First-principles data

HSE gives a sheet of Sb2Te3 in R-3m (3 layers) a calculated smallest direct gap of 0.414 eV.
When NaSbO3 (R-3) is measured, the band gap is 3.6 eV (ilmenite). HSE gives ilmenite sodium antimonate in R-3 a calculated smallest direct gap of 4.824 eV.
In the lab, Mg0.25Zn0.75O (alloy, wurtzite, P63mc) shows a band gap of 3.8 eV (film, 300 K, optical absorption). GGA-PBE gives the (010) facet of ordered Mg0.25Zn0.75O in Cm (8.2 Å thick layer) a calculated smallest direct gap of 1.686 eV.
GGA-PBEsol predicts that the (010) surface of GeSn2N4 in P21/m (6.6 Å film) has a calculated smallest direct gap of 0.407 eV.
As measured, TiO2 (I41/amd) has a smallest direct gap of 3.5 eV (anatase). HSE gives anatase titanium dioxide in I4_1/amd a calculated smallest direct gap of 3.911 eV.
Experiment gives SiO2 (P42/mnm) an optical gap of 8.75 eV (single crystal, 290 K, optical absorption threshold). DFT-LDA predicts that orthorhombic tridymite (silica) in C222_1 has a calculated smallest direct gap of 5.270 eV.
When bulk AgGaS2 (I-42d) is measured, the band gap is 2.67 eV (powder, UV-visible diffuse reflectance). GGA-PBE predicts that the (110) facet of chalcopyrite silver gallium sulfide in I-42d (8.2 Å thick layer) has a calculated smallest direct gap of 1.733 eV.
r²SCAN+rVV10 predicts that an isolated sheet of ordered BiBr0.5I2.5 in Cm (1 layer thick) has a calculated smallest direct gap of 3.029 eV.
HSE predicts that the (001) facet of calcium carbide (CaC2) in I4/mmm (15.8 Å thick layer) has a calculated smallest direct gap of 2.907 eV.
HSE06@PBE gives an isolated sheet of ordered BiSbS1.5TeSe0.5 in Cm (layer count 2) a calculated smallest direct gap of 0.846 eV.
Measurements on bulk LaCl3 (P63/m) find a band gap of 7.0 eV. r²SCAN+D4 gives the (0001) facet of hexagonal lanthanum chloride (8.6 Å thick layer) a calculated smallest direct gap of 4.525 eV.
Experimentally, La2O3 (C-form, Ia-3) has an optical gap of 5.6 eV (film, onset of strong absorption, UV absorption edge). HSE06@PBE gives the (0001) facet of hexagonal lanthanum oxide (18.1 Å thick layer) a calculated smallest direct gap of 5.887 eV.